Calculated properties

HSE06+D3 gives LiCd2AlTe4 (space group Pmn21) a calculated VBM–CBM gap of 2.63 eV. r2SCAN gives rhombohedral RbGdO2 (space group R-3m, no. 166) a cell volume per atom of 17.7 Å³/atom. When it is measured, the volume is 17.79 Å³/atom (diffraction). r2SCAN+rVV10 predicts that tetragonal Co2ZnGa4Ge (space group P4_2/m, no. 84) has a cell volume per atom of 15.0 Å³/atom. r2SCAN gives the (110) surface of LaAgAl3 (space group I4mm) a WF of 3.86 eV.